Computed values

1. B2 YZn (Pm-3m), +1% biaxial strain in the (111) plane: PET-MAD-S 1.6 (machine-learned potential) cell volume per atom 23.0 Å3/atom [expt.: unstrained YZn (Pm-3m): volume 22.56 Å³/atom (diffraction)]
2. NbMo3 (Pm-3n): MACE-MPA-0 (machine-learned potential) cell volume per atom 17.0 Å3/atom
3. nickeline (NiAs) (P63/mmc): PET-MAD-S 1.6 (machine-learned potential) cell volume per atom 14.0 Å3/atom [expt.: volume 14.07 Å³/atom (diffraction)]
4. strontium aluminum niobate (P4/mmm), -2% biaxial strain in the (100) plane: DFT-PBEsol cell volume per atom 11.6 Å3/atom
5. Mo3ReS8 (Imm2), at 3 GPa: GFN1-xTB (tight binding) (remark: doubtful: it relaxed to a cell whose proportions differ from the given one's by over 8%) cell volume per atom 16.8 Å3/atom
6. cubic double perovskite cesium silver indium bromide, at 1.5 GPa: SevenNet-l3i5 (machine-learned potential) cell volume per atom 33.4 Å3/atom
7. MgZn5O6 (Cm), -3.6% biaxial strain in the (001) plane: DFT-PBE cell volume per atom 11.9 Å3/atom
8. Co2Ni (Cm): DFT-r2SCAN cell volume per atom 10.6 Å3/atom
9. Sr (Fm-3m): r2SCAN+D4 cell volume per atom 56.2 Å3/atom [expt.: volume 56.32 Å³/atom (diffraction)]
10. RuIr3Ni2Si3 (P3m1), -3% uniaxial strain along [0001]: DFT-r2SCAN cell volume per atom 14.1 Å3/atom
11. Nb2CP (P6_3/mmc): DFT (LDA) cell volume per atom 13.1 Å3/atom
12. zinc-blende CuCl (F-43m): GFN1-xTB (tight binding) cell volume per atom 20.9 Å3/atom [expt.: volume 19.90 Å³/atom (diffraction)]
13. WRe (Cmmm), -1% biaxial strain in the (100) plane: DFT-r2SCAN cell volume per atom 15.2 Å3/atom
14. MoIr (R-3m): DFT-r2SCAN cell volume per atom 14.8 Å3/atom [expt.: MoIr (Pmma): volume 14.64 Å³/atom (diffraction)]
15. delta-Ni5Ga3, +2% uniaxial strain along [100]: PET-OMat-S (machine-learned potential) cell volume per atom 11.9 Å3/atom [expt.: unstrained Ni5Ga3 (Cmmm): volume 11.92 Å³/atom (diffraction)]
16. Cd3HgS2Se2 (Pmm2), -1.5% biaxial strain in the (100) plane: MACE-MPA-0 (machine-learned potential) cell volume per atom 28.0 Å3/atom
17. Rb2VNbO6 (Fm-3m): DFT (LDA) cell volume per atom 11.9 Å3/atom
18. Ga5P2As2Sb (Cm), -1% biaxial strain in the (001) plane: PET-OMAD-S+D3(BJ) (machine-learned potential) cell volume per atom 21.6 Å3/atom
19. antimony sulfide (Pnma), -1.5% uniaxial strain along [010]: PBE+D3(BJ) cell volume per atom 23.4 Å3/atom [expt.: unstrained Sb2S3 (Pnma): volume 24.38 Å³/atom (293 K, diffraction)]
20. chalcopyrite magnesium silicon nitride (I-42d): DFT (LDA) cell volume per atom 10.4 Å3/atom
21. ZrCuPb2 (P4/nmm): PET-OMat-S (machine-learned potential) cell volume per atom 22.1 Å3/atom
22. TaNbS5 (Pm): DFT-r2SCAN cell volume per atom 24.6 Å3/atom
23. AlB2N3 (Cm), +2.4% biaxial strain in the (001) plane: DFT (LDA) cell volume per atom 9.0 Å3/atom
24. TaSbS5 (I4mm): DFT-PBEsol cell volume per atom 33.0 Å3/atom
25. CuPt-ordered InGaAs2 (R3m): PBE+D3(BJ) cell volume per atom 26.2 Å3/atom
26. silicon-XII, at 2.5 GPa: DFT-PBE cell volume per atom 17.8 Å3/atom [expt.: Si (Fd-3m) at ambient pressure: volume 20.02 Å³/atom (298 K, diffraction)]
27. Hf2CuAl3 (Cm), -2% biaxial strain in the (001) plane: PET-MAD-S 1.6 (machine-learned potential) cell volume per atom 16.3 Å3/atom
28. HfSSe (P2_1/m), +1.6% uniaxial strain along [001]: DFT (LDA) cell volume per atom 22.3 Å3/atom
29. TiTaC2 (P2/m), -1.5% uniaxial strain along [001]: DFT-PBEsol cell volume per atom 10.4 Å3/atom
30. rocksalt lanthanum phosphide: RPBE cell volume per atom 28.3 Å3/atom [expt.: volume 27.18 Å³/atom (diffraction)]
31. hexagonal-diamond Ge (P63/mmc): DFT-PBE cell volume per atom 24.6 Å3/atom [expt.: Ge (Fd-3m): volume 22.63 Å³/atom (298 K, diffraction)]
32. MnFeNi2 (I-4m2), +1.5% uniaxial strain along [100]: MEAM (force field) (remark: not the ground state) cell volume per atom 11.6 Å3/atom